At the HSE06 hybrid DFT level, VNbS4 in Pmma shows a calculated bandgap energy of 0.00 eV.
At the DFT (PBE) level, spinel CdIn2O4 in Fd-3m (+0.8% biaxial strain in the (001) plane) shows an E_strain of 0.682 meV per atom and an average of the two in-plane principal stresses (tension taken as positive) of 1.054 GPa.
At the PET-OMAD-S (machine-learned potential) level, rock-salt HfC shows a mean atomic volume of 12.2 Å3/atom.
According to r2SCAN meta-GGA, a two-dimensional crystal of V₂O₅ (-1.5% uniaxial strain along a shortest lattice vector) has a calculated bandgap energy of 2.59 eV.
According to DFT-LDA, VZn₂Al in P4/mmm has a mean atomic volume of 13.1 Å3/atom.
According to revTPSS, Zr₃Si₃N₈ in R3 has a calculated bandgap energy of 2.56 eV.
According to r2SCAN+rVV10, beta-SnSe (remark: doubtful: the k-points may have missed a band edge, or a crossing of bands) has a calculated bandgap energy of 0.36 eV. As measured, SnSe (orthorhombic layered, Pnma) has a band gap of 0.98 eV (80 K, optical absorption).
According to GLLB-SC, Ca₂TiSnO₆ in P4/mmm (at 6 GPa) has a conduction-band effective mass of 0.82 mₑ.
At the SevenNet-0 (machine-learned potential) level, La5YO9 in R3 shows an elastic constant C44 of 47.80 GPa, a Poisson's ratio νH in the Hill approximation of 0.384, a longitudinal wave speed cL in a polycrystal of 4.836 km s⁻¹, a vt (polycrystal) of 2.098 km s⁻¹ and a θD from elastic constants of 279.1 K.
According to DFT (PBEsol), BaPbZr₂O₆ in Pmm2 has a conduction-band effective mass of 0.68 mₑ.
According to HSE06 hybrid DFT, kieserite-type H₂CoSeO₅ has a calculated bandgap energy of 3.86 eV.
According to DFT-LDA, a sheet of PbSe (-1% uniaxial strain in its plane, at right angles to a shortest lattice vector) has a harmonic mean of the directional hole effective masses of 0.111 mₑ.
At the PET-OMat-S (machine-learned potential) level, BaSrHf₂Pd₄Bi₄ in R3m shows a bulk modulus K of 57 GPa.
At the DFT (PBEsol) level, stishovite (SiO₂) in P4₂/mnm (-3.6% uniaxial strain along [110]) (remark: without LO-TO splitting) shows a highest-frequency Γ mode without LO–TO splitting of 981 1/cm. As measured, unstrained SiO2 (rutile (stishovite), P42/mnm) has a highest zone-centre phonon of 967 cm⁻¹ (Raman scattering).
According to PET-MAD-S 1.6 (machine-learned potential), W3MoO12 in P4mm (+1.5% biaxial strain in the (001) plane) has a mean atomic volume of 14.2 Å3/atom.
At the DFT (PBE) level, Fe₂Ni₅ in C2/m (+4.5% biaxial strain in the (001) plane) shows a DOS within ~0.2 eV of EF of 1.084 states/eV per atom, a spin polarization near EF of -69.37 % and a largest single-site spin moment (m_max) of 2.817 μ_B.
According to DFT (PBE), W₂MoS₉ in Cmmm has a calculated density of 3.712 g/cc, a ⟨dNN⟩ of 2.343 Å, a unit-cell edge length a of 9.117 Å, a unit-cell edge length b of 15.78 Å, a lattice constant c of 4.677 Å and an average nearest-neighbor distance at the 2-coordinate S site of 2.348 Å.
According to PBEsol+D3(BJ), AuSbO₂ in P3m1 (remark: doubtful: it includes the strain energy of another functional's geometry) has a heat of formation of -0.34 eV per atom.
According to mBJ, Ca₃HfTiO₇ in I4mm has a conduction-band effective mass of 0.92 mₑ.
At the WC level, rutile TaO₂ in P4₂/mnm (remark: doubtful: it includes the strain energy of another functional's geometry) shows a heat of formation of -2.65 eV per atom.
According to PET-OMat-S (machine-learned potential), W₂MoO₉ in P-3m1 (+2% biaxial strain in the (0001) plane) has an E_strain of 10.07 meV per atom and an average of the two in-plane principal stresses (tension taken as positive) of 5.507 GPa.
At the DFT (PBE) level, orthorhombic CaMnO₃ (remark: not the ground state) shows a largest single-site spin moment (m_max) of 2.686 μ_B. When it is measured, the ordered moment is 2.7 μB (perovskite, for Mn, 97% of Mn as Mn4+).
At the HSE06@PBE level, Zn₄WO₇ in F-43m (+2% biaxial strain in the (111) plane) shows a calculated min. direct gap of 4.582 eV.
At the rVV10 level, ordered Ge₁.₅Si₀.₅C in P3m1 shows a heat of formation of 0.34 eV per atom.
At the GFN1-xTB (tight binding) level, TiS2 in P63/mmc (-1.5% uniaxial strain along [0001]) (remark: doubtful: it relaxed to a cell whose proportions differ from the given one's by over 8%) shows a mean atomic volume of 16.9 Å3/atom. When unstrained TiS2 (C2/m) is measured, the volume is 39.12 Å³/atom (diffraction).
At the vdW-DF-C09 level, Fe₂RhCo in P4/mmm (+1.12% shear strain between [100] and [001]) shows a net magnetization of 2.13 μ_B/atom.
According to DFT-LDA, Pb3SiC2 in P3m1 (at 0.5 GPa) has a DOS within ~0.2 eV of EF of 0.282 states/eV per atom.
At the HSE06@PBE level, AlBN₂ in P3m1 (-3% biaxial strain in the (0001) plane, other dimensions held) shows a calculated min. direct gap of 6.048 eV.
At the DFT (PBEsol) level, GaAlO₃ in Cm shows a mean atomic volume of 10.0 Å3/atom.
At the r2SCAN meta-GGA level, Ca2CdGeO5 in Pmm2 shows a calculated density of 3.190 g/cc, a ⟨dNN⟩ of 1.975 Å, a unit-cell edge length a of 3.262 Å, a unit-cell edge length b of 9.059 Å, a lattice constant c of 6.081 Å and an average nearest-neighbor distance at the 7-coordinate Ca site of 2.556 Å.
According to HSE06@PBE, cubic Y2O3 in Ia-3 has a calculated bandgap energy of 5.70 eV. Experimentally, Y2O3 (Ia-3) has an optical gap of 5.71 eV (cubic bixbyite, powder, diffuse reflectance).
At the r2SCAN meta-GGA level, RbAlF₄ in P4/mmm shows a mean atomic volume of 13.9 Å3/atom. In the lab, RbAlF4 (P4/mmm) shows a volume of 14.07 Å³/atom (diffraction).